Calculated properties

Crystal	Symmetry	System	Method	Remark	Mean atomic volume [Å3/atom]	measured
SnPb5C4Ge2	#1	-	PET-MAD-S 1.6 (machine-learned potential)	-	22	-
NiNbP2	#194	-	LDA	-	14	NiNbP2 (Pnma): volume = 13.78 Å³/atom (diffraction)
Cu2InAlS4	#121	-1.5% axial strain in the [001] direction	r²SCAN	-	20	-
Ga2AlAs3	#157	-	r²SCAN	-	23	-
Ti2Hf3CN4	#187	-	rev-vdW-DF2	-	11	-
PdNi2Ga	#123	-	HSE03	doubtful: it relaxed to a cell whose proportions differ from the given one's by over 8%	13	-
ordered Sr0.5Ca0.5O	#123	under 6 GPa pressure	rigid-ion Morse (force field)	-	14	-
PbSnTe2	#160	-	HISS	-	35	-
CaCdGe	P4/nmm	-	HSE	-	24	-
Zn2GaAl3O8	#166	-1.2% equibiaxial strain in (0001)	PET-MAD-S 1.6 (machine-learned potential)	-	9	-
Cd4SeTe3	I-42m	-	PET-OMAD-S (machine-learned potential)	-	33	-
BaGa	C2/m	-	r²SCAN	-	39	-
ordered In0.5Ga0.5N	#115	-	GFN1-xTB (tight binding)	-	15	-
NaH2N	#11	-	PET-OMat-S (machine-learned potential)	-	10	NaH2N (Fddd): volume = 11.79 Å³/atom (diffraction)
Hf4IrAg	P4/mmm	-	PET-MAD-S 1.6 (machine-learned potential)	-	20	-
Cr3Si-type Ti3Pt	-	under 4.5 GPa pressure	MEAM (force field)	-	16	Ti3Pt (Pm-3n) at ambient pressure: volume = 15.91 Å³/atom (diffraction)
HgSnAs2	#122	-	r²SCAN	-	29	-
TiZr3SSe7	#156	-	vdW-DF-cx	-	24	-
In3GaN3Sb	Pm	-	HSE	-	19	-
Ga5N2AsSb2	#160	-	HSE	-	20	-
BaZn2P2	#139	-	optB88-vdW	-	21	volume = 21.37 Å³/atom (diffraction)
ScMnFe3Co	#160	-	GGA-PBEsol	-	13	-
B4NP2As	Cm	-	GGA-PBEsol	-	10	-
Hf2Pt2GaSb	I-42d	-	r²SCAN	-	20	-